First-principles data

compound; symmetry; system; functional; remark; result; expt.
HoRu3B2; P6/mmm; -; r2SCAN; -; "density ρ 10.43 g/cm³; energy above the lowest-energy combination of other phases -3 meV/atom; density of states at the Fermi level 0.60 per eV per atom"; -
(001) face of silicon after addition of 1 carbon, 2 silicon and 2 hydrogen atoms (structure no. 682703); -; -; PBEsol; -; energy difference ΔE with respect to the starting configuration -3.50 eV; -
ZnAl2Sb2I2; P-4m2; -; r2SCAN+D4; -; "density ρ 4.44 g/cm³; energy above the lowest-energy combination of other phases 108 meV/atom"; -
ThTcRuP2; I-4m2; (001) surface; RPBE; on the Th side of (001), with the saddle 0.11 eV below the gas; dissociative adsorption barrier of gas-phase N2 (RPBE) 0.00 eV; -
HfO2: monoclinic HfO2 with 1 F, 3 O and 1 Si added, and 1 Hf removed, in charge state −1, structure 7dbe5e; -; -; PBEsol; -; energy difference ΔE with respect to the starting configuration 0.40 eV; -
Tl2CdCl4; C2/c; -; r2SCAN+rVV10; -; cell volume per atom 27.9 Å³/atom; -
LiLa2MnO6; R-3; -; a learned potential, on a structure that the potential relaxed and DFT didn't; -; "V_MLIP (MLIP-relaxed geometry, not DFT-relaxed) 11.11 Å³/atom; formation energy from a machine-learning potential on its own relaxed structure without DFT relaxation -2.840 eV atom⁻¹; MLIP energy above competing phases (MLIP-relaxed structure, no DFT relaxation) 58 meV/atom"; -
Cs6BiTe; Amm2; -; rev-vdW-DF2; -; "density ρ 3.44 g/cm³; energy above the lowest-energy combination of other phases 78 meV/atom; density of states at the Fermi level 0.49 per eV per atom"; -
lithium hydroxide (LiOH); P-3m1; -; r2SCAN+rVV10; -; cell volume per atom 8.6 Å³/atom; LiOH (P4/nmm): volume 9.08 Å³/atom (diffraction)
NC-Si(O)-O-Si-H dimer configuration at ε = +1%; -; -; PBE; -; "strain and steric energy penalty 0.90 eV per dimer; ionisation energy 7.02 eV"; -
CaNd2Pd2; R-3; -; r2SCAN; -; formation energy -0.66 eV atom⁻¹; -
Th7Rh3; P63mc; (10-10) surface; r2SCAN; -; surface energy σ 1.20 J/m2; -